Calculated properties

formula & symmetry & system & measured & functional & result \\
\hline
alpha-quartz SiO2 & - & - & volume = 12.62 Å³/atom (diffraction) & non-SCC DFTB (tight binding) & cell volume per atom 12.3 Å^3/atom \\
PtNiGeSi & P4mm, no. 99 & - & - & PBEsol & cell volume per atom 13.7 Å^3/atom \\
LiSbSe2 & Cm, no. 8 & - & - & PBEsol & softest optical mode frequency at q = 0 (negative if unstable) 40.69 cm-1 \\
ordered Zr0.5Ti0.5O2 & P2/c, no. 13 & -1% biaxial strain in the (010) plane & - & PBE & cell volume per atom 13.0 Å^3/atom \\